compound  space group  case  theory  remark  result  observed
rock-salt BaSe  Fm-3m  (001) surface, 10.0 Å film  PBE0@PBE  -  calculated direct band gap 3.570 eV  bulk BaSe (NaCl type, Fm-3m): smallest direct gap = 3.66 eV (single crystal, 2 K, direct gap at X point)
rock-salt NaF  Fm-3m  Zn substituting for Na, 1 in 16  PBE  -  net spin magnetization integrated over the cell 1 μB; maximum local spin moment 0.449 μB  -
MgCd2ZnO4  Amm2  -  MACE-MPA-0 (machine-learned potential)  -  formation enthalpy -1.62 eV per atom  -
cubic K3Sb  Fm-3m  (110) surface, 14.5 Å film  optB88-vdW  -  electron affinity (EA) 1.62 eV  K3Sb (cubic, Fm-3m): electron affinity = 0.9 eV (p-type photocathode)
L12 Pd3Ti  -  substitutional hafnium on the titanium site (HfTi), on 1 of 8 sublattice sites  vdW-DF-cx  doubtful: it includes the strain energy of another functional's geometry  energy of substitution -0.88 eV  -
ZnHgCdTe3(100) slab  Imm2  4.5 Å thick film  r2SCAN  -  electron affinity (EA) 3.51 eV  -
alpha-manganese arsenide  P6_3/mmc  -  PBE  -  average volume per atom 15.9 A^3/atom  MnAs (Pnma): volume = 16.73 Å³/atom (diffraction)
ordered SnS1.5Se0.5  C2/m  freestanding sheet, thickness 1 layer  PBEsol+D3(BJ)  doubtful  electron affinity (EA) 5.37 eV  -
titanium monoboride (TiB)  Pnma  substitutional phosphorus on the boron site (PB), on 1 of 16 sublattice sites  PBE  -  DOS near E_F (about ±0.4 eV) 0.515 states/eV per atom  -
TaAlPb2O6  P4/mmm  substitutional tungsten on the tantalum site (WTa), on 1 of 4 sublattice sites  PBE  -  lattice parameter a 3.986 Å; c 7.873 Å; average nearest-neighbor distance at the 6-coordinate dopant site 1.966 Å; ΔV_atom/V_atom -0.468 %  -
1H-AlCaSi(11-20) slab  P-6m2  10.5 Å thick film  PBEsol  doubtful: it includes the strain energy of another functional's geometry  γ_surf 1.14 J m⁻²  -
In3Al2N5  R3m  Sn substituting for In (site 2 of 3), 1 in 12  r2SCAN+rVV10  doubtful  energy of substitution 0.89 eV  -
LuScO3  C2/m  -  LAK  doubtful: it includes the strain energy of another functional's geometry  formation enthalpy -3.87 eV per atom  -
BeCdSeS  Pmm2  neutral S vacancy, 32-atom cell, from the pure elements  PBEsol  -  defect formation enthalpy ΔH_f 2.59 eV  -
AlGa2P2Sb  P3m1  substitutional sulfur on the phosphorus site (SP) (next to 1 Al and 3 Ga), on 1 of 8 sublattice sites  PBE  -  lattice parameter a 4.108 Å; c 9.939 Å; average nearest-neighbor distance at the 4-coordinate dopant site 2.549 Å; ΔV_atom/V_atom 1.352 %  -
IrRuBr6  P-31m  neutral bromine self-interstitial (Br_i), 24-atom supercell, referenced to the pure elements  r2SCAN+D3(BJ)  -  defect formation enthalpy ΔH_f 1.69 eV  -
graphite (C)  P63/mmc  -  vdW-DF-cx  -  average volume per atom 8.5 A^3/atom  volume = 8.82 Å³/atom (diffraction)
Hf3ZrO8  P1  -  PBEsol  -  harmonic average of the effective mass of holes over crystal directions 1.905 mₑ; HfO2–ZrO2 mixing energy (Pca21 endmembers as reference) 0.376 meV per atom  -
tungsten mononitride (WN)  P6_3mc  -  MACE-MPA-0 (machine-learned potential)  -  formation enthalpy -0.16 eV per atom  WN (phase not stated): formation enthalpy = -24 kJ/mol, or -0.124 eV/atom
Pt3Ga7  Im-3m  neutral Pt interstitial, 40-atom cell  r2SCAN  -  DOS near E_F (about ±0.4 eV) 0.251 states/eV per atom  -
HfSTe  P3m1  substitutional phosphorus on the sulfur site (PS), on 1 of 9 sublattice sites  r2SCAN+D3(BJ)  -  DOS near E_F (about ±0.4 eV) 0.117 states/eV per atom  -
YInSc3N5  Cm  -  PBEsol  -  density 5.601 g cm⁻³; average distance from each atom to its closest neighbor 2.228 Å; lattice parameter a 10.69 Å; cell length b 3.254 Å; c 7.963 Å; β (conventional cell) 119.0 °  -
monoclinic indium germanate  -  -  MACE-MPA-0 (machine-learned potential)  -  formation enthalpy -1.79 eV per atom  -
WMoSe4  Pmma  -  PBE+D3(BJ)  -  lattice parameter a 12.76 Å; cell length b 3.280 Å; c 5.682 Å  -